Calculated properties

compound & symmetry & system & experiment & method & result \\
\hline
GeSSe & P3m1 & - & - & DFT (LDA) & polycrystalline shear modulus in the Voigt-Reuss-Hill approximation 18.92 GPa; modulus of elasticity (Hill average) 49.27 GPa; C11 116.4 GPa; C12 51.29 GPa; C13 23.85 GPa; C33 32.65 GPa \\
GeSb2S2Te2 & R3m & Cu substituting for Ge, 1 in 4 & - & DFT (LDA) & substitution energy E$_{sub}$ 0.92 eV \\
W2MoSi6 & C222 & - & - & MACE-MPA-0 (machine-learned potential) & bulk elastic modulus 303 GPa \\
MnBi$_{2}$Te$_{4}$ & R-3m & 2D form, layer number N = 1 & - & vdW-DF-C09 & maximum site-projected spin moment 4.433 μB \\
InAl$_{3}$As$_{4}$ & R3m & In$_\text{Al}$[0] center (site 3 of 3), 32 atoms per supercell & - & DFT (LDA) & theoretical width of the largest electronic gap close to E$_{F}$ 0.563 eV; theoretical energy gap between occupied and unoccupied states 0.563 eV \\
yttrium(III) sulfide & Pbcn & - & Y2S3 (P21/m): volume = 23.57 Å³/atom (293 K, diffraction) & DFT-PBEsol & V/N 23.6 Å3/atom \\
Bi$_{5}$SbTe$_{9}$ & Cm & - & - & PBE+D3(BJ) & V/N 33.2 Å3/atom \\
LiC & Immm & (010) surface, 21.7 Å film & - & PBE+D3(BJ) & ionisation energy 6.21 eV \\
tantalum(IV) sulfide & - & 2D form & - & DFT-r2SCAN & WF 5.20 eV \\
SrSi2 & R-3m & neutral Si vacancy, 36-atom cell, Si-rich & - & SevenNet-0 (machine-learned potential) & formation energy 1.93 eV \\
Mo$_{2}$SSe$_{3}$ & P3m1 & As$_\text{Se}$ center (site 1 of 3), 1 out of 12 & - & r2SCAN+D3(BJ) & substitution energy E$_{sub}$ 1.61 eV \\
gallium(II) sulfide & R3m & 2D form, 3-layer & GaS (P63/mmc): ionisation energy = 6.5 eV & DFT (LDA) & ionisation energy 5.94 eV \\